Calculated properties

B3 ZnO, +1.2% axial strain in the [001] direction by Tersoff (force field) (remark: without LO-TO splitting) => highest-frequency Γ mode without LO–TO splitting 701 cm-1 [experiment: unstrained ZnO (P63mc): highest zone-centre phonon = 551.7 cm⁻¹ (single crystal, 10 K, inelastic neutron scattering)]
monoclinic Ge5Si3 (space group Pm, No. 6), (001)-plane biaxial strain: +1.2% by HSE06 => calculated min. direct gap 0.766 eV
Ta2Ti2GeSi (space group P4mm) by r2SCAN => unit cell dimension a 3.613 Å, cell length c 7.269 Å, ρ_calc 9.770 g/cm3, mean nearest-neighbour (NN) spacing 2.610 Å, minimum first-shell coordination distance d_min of Si 2.608 Å, longest Si–neighbour distance in the first coordination sphere 2.659 Å
trigonal magnesium cadmium sulfide MgCd3S4 (space group P3m1, No. 156), under uniaxial strain of +3% in the [0001] direction, other dimensions fixed by LDA => ΔE vs. the undeformed cell 6.009 meV per atom, σ (uniaxial, tension positive) 2.938 GPa